formula, symmetry, system, functional, remark, theoretical band gap [eV], measured
BiTeI, No. 186, "ultrathin sheet, 1 layer", rVV10, -, 1.48, "bulk BiTeI (P3m1): optical gap 0.46 eV (E parallel to c, possibly direct transition)"
β-MnO₂, -, "(100)-oriented surface, 8.9 Å film", PW91, not the ground state, 0.00, bulk MnO2 (P42/mnm): band gap 0.26 eV (powder)
VGeO₄, No. 65, "(100)-oriented surface, 6.3 Å film", PBEsol, -, 0.00, -
normal spinel SnMg₂O₄, -, -, HSE06@PBE, -, 3.71, -
ZrHf₂Si₃O₁₂, No. 1, -, HSE06@PBE, -, 6.48, -
tetragonal HfO₂, -, "(100)-oriented surface, 9.0 Å film", r²SCAN, -, 3.61, "bulk HfO2 (monoclinic, P21/c): band gap 5.7 eV"
lithium silver chloride LiAg₃Cl₄, No. 12, "(100)-oriented surface, 6.4 Å film", PBEsol, -, 1.94, -
Cd4TeS3, P-43m, -, HSE06@PBE, -, 1.45, -
Sc2O3, C2/m, "(100) surface, 11.3 Å film", r²SCAN, -, 4.26, bulk Sc2O3 (Ia-3): band gap 6.0 eV (approximate)
Y2TaSbO8, P2, -, HSE06@PBE, -, 5.11, -
Sn₃GeC₄, -, ultrathin sheet, SCAN, -, 1.47, -
SnGe₃S₄, -, ultrathin sheet, revPBE, -, 1.82, -
cesium manganese fluoride Cs₂MnF₆, No. 225, -, revPBE, -, 2.74, -
ZnAl2Se4, C2, -, mBJ, -, 3.38, "ZnAl2Se4 (I-4): band gap 3.52 eV (13 K, optical energy gap)"
molybdenum sulfide MoS₂, -, ultrathin sheet, LDA, -, 1.86, -
scandium gallium oxide ScGaO₃, No. 62, "(100)-oriented surface, 5.4 Å film", PBE, -, 2.39, -
Re3Ni, -, "(0001) film, about 9 Å thick, with Pd for the outermost Ni", PBE, -, 0.00, -
PtMnSe₃S, -, ultrathin sheet, PBE+U, -, 0.15, -
rutile-type CaBr2, P42/mnm, "(001) surface, 4.4 Å film", PBE, -, 4.73, -
niobium tungsten telluride NbWTe₄, No. 31, "ultrathin sheet, 2 layers", LDA, -, 0.00, -
In₂TeSe, No. 8, "ultrathin sheet, 2 layers", r²SCAN+D3(BJ), -, 1.34, -
sodium lithium chromium oxide NaLiCrO₄, No. 63, -, TPSS, -, 2.81, -
HfTiSi2, Pmn21, -, revPBE, -, 0.00, -
SrCaTi2O6, I-42m, "(100) surface, 10.8 Å film", PBEsol, -, 2.64, -